DFT results

1. Ni1 Sn1 (P6_3/mmc, #194): BEEF-vdW atomic volume 17.9 A^3/atom [experimental value: volume 18.18 Å³/atom (diffraction)]